At the GFN1-xTB (tight binding) level, NiNb$_7$ (R$\bar{3}$m) (+0.5% uniaxial strain along [11-20]) shows a volume of 18.7 Å³ per atom.
At the GGA-PBEsol level, Al$_3$Co$_2$Cu (I4/mmm) (+6.75% shear strain between [100] and [001]) shows a theoretical band gap of 0.00 eV.
At the HSE level, UReB3 (P63/mmc) shows a volume of 11.1 Å³ per atom. Experimentally, UReB3 (P63/mmc) has a volume of 11.40 Å³/atom (diffraction).
At the HSE06+D3 level, C$_7$H$_9$NO$_2$Se (P1) shows a volume of 10.0 Å³ per atom.
At the OFR2 level, Au$_3$Na$_2$CsSb$_2$ (R$\bar{3}$m) shows a hole mass (harmonic mean over directions) of 0.197 m_e and a median energy of the optical transitions of 2.168 eV.
According to MACE-MPA-0 (machine-learned potential), RuHf$_7$ (I4/mmm) (remark: doubtful: it relaxed to a cell whose proportions differ from the given one's by over 8%) has an elastic constant C44 of 31.60 GPa, a Poisson's ratio (Hill average) of 0.391, a longitudinal speed of sound in a polycrystal of 3.411 km/s, a transverse speed of sound in a polycrystal of 1.444 km/s and an elastic Debye temperature of 176.9 K.
At the MGGAC level, ZrSe$_3$ (Cmcm) (-2% biaxial strain in the (010) plane) shows a theoretical band gap of 0.66 eV. In the lab, unstrained ZrSe3 (ZrSe3 type, P21/m) shows an optical gap of 1.25 eV.
According to LDA, MgPt4Zn3 (I4/mmm) (remark: doubtful: it includes the strain energy of another functional's geometry) has a formation energy of -0.67 eV per atom.
According to GGA-PBEsol, Sc5In4Tl (P4/mmm) has a formation energy of -0.47 eV per atom.
At the MEAM (force field) level, CoNi5 (P2/m) shows a volume of 11.0 Å³ per atom.
According to PET-OMAD-S (machine-learned potential), MgAsP (Pna2$_1$) has a formation energy of -0.27 eV per atom.
According to vdW-DF, Ga$_2$HgRhSr (P4/mmm) (on the lattice of SrCoHgGa2) has a density of states within about 0.2 eV of the Fermi level of 0.500 states/eV per atom.